When Ta3CN2 (Ama2) is calculated with PET-OMat-S (machine-learned potential), the volume is 12 Å3/atom. We ran PBE on a (100) film of VO2 (about 9 Å thick, with S for the outermost O) and found that its N(E) within ~0.2 eV of EF is 0.381 states/eV per atom, its spin polarization near the Fermi level is 86.16 % and its maximum atom-resolved spin moment is 1.385 μ_B. When the (010) surface of Nb2O5 (Pmmn) (6.4 Å film) is calculated with PBEsol, the γ_surf is 0.8 J m-2. When the (010) surface of Pt5NiSi3 (Amm2) (11.3 Å film) is calculated with r2SCAN, the electron work function is 5.2 eV. Experimentally, BiSeI (Pnma) has a smallest direct gap of 1.39 eV (film, room-temperature photoluminescence peak). We ran PBE+D3(BJ) on the (010) surface of BiSeI (Pnma) (6.3 Å film) and found that its calculated direct gap Eg,dir is 1.452 eV. We ran r2SCAN on TaWMoP3 (Pm) and found that its N(E) within ~0.4 eV of EF is 0.384 states/eV per atom. We ran PBEsol on Ruddlesden-Popper barium orthoplumbate (001) (I4/mmm) (19.9 Å slab) and found that its γ_surf is 0.6 J m-2. We ran PBE on In3AsSb2 (11-20) (P3m1) (6.8 Å slab) and found that its E_vac − E_CBM is 4.4 eV. We ran r2SCAN on cobalt incorporated on the vanadium sublattice in Ti2VN3 (I4/mmm) (1-in-5 replacement) and found that its a-axis lattice constant is 2.964 angstrom, its c lattice constant is 12.63 angstrom, its average bond length at the dopant site (6 nearest neighbors) is 2.094 angstrom and its atomic volume change ΔΩ/Ω0 is -0.143 %. We ran optB88-vdW on HfZr5C2N4 (Pm) and found that its calculated VBM–CBM gap is 0.0 eV. We ran HSE06@PBE on α-NaFeO2-type SrHfN2 (11-20) (6.6 Å slab) and found that its calculated VBM–CBM gap is 1.9 eV. We ran r2SCAN on the (100) surface of Sn3Ge2 (P4/mbm) (12.0 Å film) and found that its electron work function is 4.2 eV.